Simulation summary

We ran AM05 on YInAl$_{2}$O$_{6}$ (R32) and found that its hole conductivity effective mass (directional harmonic mean) is 0.747 m0.

When titanium orthosilicate (TiSiO$_{4}$) (Cmmm) (+2% (001) biaxial strain) is calculated with r2SCAN, the calculated energy band gap is 1.51 eV.

When ordered Ge$_{0.2}$Si$_{0.8}$ (C2/m) (uniaxial strain ε = +3% along [010]) is calculated with PBE, the conduction-band effective mass is 0.31 m0.

Experimentally, TiO2 (phase not stated) has a refractive index of 2.9 (at 488 nm, 298 K). Experimentally, TiO2 (rutile, P42/mnm) has an electronic permittivity of 7.37 (weighted mean over directions). When TiO2-II (Pbcn) is calculated with PBE, the min. optical phonon freq. at Γ (imag. as negative) is 132.1 1/cm, the average high-frequency dielectric constant is 7.439 and the mean long-wavelength refractive index is 2.728.

When ordered Pd$_{2}$Ge$_{0.5}$Si$_{0.5}$ (P$\bar{6}$m2) is calculated with PBEsol, the theoretical density is 10.24 g/cm^3, the average nearest-neighbor distance ⟨d$_{NN}$⟩ is 2.535 Å, the cell length a is 4.208 Å, the lattice constant c is 5.568 Å and the average first-shell bond length around the Pd site is 2.753 Å.

Measurements on unstrained BaB2TiO6 (R-3) find a volume of 11.92 Å³/atom (diffraction). We ran PBEsol on dolomite-type BaB$_{2}$TiO$_{6}$ (uniaxial strain ε = +2% along [0001]) and found that its average volume per atom is 12.0 A^3/atom.

We ran LDA on ordered SnSe$_{0.5}$Te$_{1.5}$ (P$\bar{6}$m2) (remark: doubtful: it includes the strain energy of another functional's geometry) and found that its formation energy is -0.06 eV per atom.

When NaAgNb$_{2}$O$_{6}$ (R3) is calculated with PBEsol, the average volume per atom is 12.0 A^3/atom.

Measurements on K2CrO4 (Pnma) find a bulk modulus of 26 GPa. When dipotassium chromate (K$_{2}$CrO$_{4}$) (Cmcm) is calculated with PBEsol, the bulk modulus is 30 GPa.

We ran r2SCAN on Cd$_{5}$ZnS$_{5}$Se (P3m1) (at 0.5 GPa) and found that its cell length a is 4.110 Å, its lattice constant c is 20.30 Å, its theoretical density is 4.845 g/cm^3 and its average nearest-neighbor distance ⟨d$_{NN}$⟩ is 2.509 Å.

We ran MACE-MPA-0 (machine-learned potential) on K2Te (Fm-3m) (-1% biaxial strain in the (110) plane) and found that its ΔE vs. the undeformed cell is 0.794 meV atom⁻¹ and its mean in-plane stress σ$_{∥}$ (positive = tensile) is -0.275 GPa.

When MgGeNP (P3m1) is calculated with PBEsol, the hole conductivity effective mass (directional harmonic mean) is 0.321 m0, the Hill shear modulus is 40.14 GPa, the isotropic Young's modulus in the Voigt–Reuss–Hill (VRH) scheme is 103.5 GPa, the elastic stiffness coefficient c$_{11}$ is 173.6 GPa and the elastic stiffness coefficient c$_{12}$ is 53.32 GPa.

When CoNiAl (P3m1) is calculated with WC, the electronic DOS in a window of about ±0.2 eV centered on the Fermi energy is 1.071 states/eV per atom, the average v$_{F}$ is 2.144 10⁵ m/s, the DOS spin polarization near E$_{F}$ is -36.98 % and the maximum local spin moment is 1.214 μ_B.

When ReSSe (P$\bar{3}$m1) (+1% (0001) biaxial strain) is calculated with r2SCAN+D3(BJ), the cell length a is 3.248 Å, the lattice constant c is 12.42 Å, the theoretical density is 8.703 g/cm^3, the average nearest-neighbor distance ⟨d$_{NN}$⟩ is 2.428 Å, the shortest bond length from S to its first coordination sphere is 2.363 Å and the maximum distance from S to its first-shell neighbors is 2.363 Å.

We ran LDA on ordered Sn$_{0.25}$Si$_{0.25}$Ge$_{0.5}$ (P3m1) (remark: doubtful: it includes the strain energy of another functional's geometry) and found that its formation energy is 0.11 eV per atom.

We ran rigid-ion Morse (force field) on tetragonal strontium titanium trioxide (I4/mcm) (-1% (001) biaxial strain) (remark: doubtful) and found that its ΔE vs. the undeformed cell is 1.995 meV atom⁻¹ and its mean in-plane stress σ$_{∥}$ (positive = tensile) is -2.694 GPa.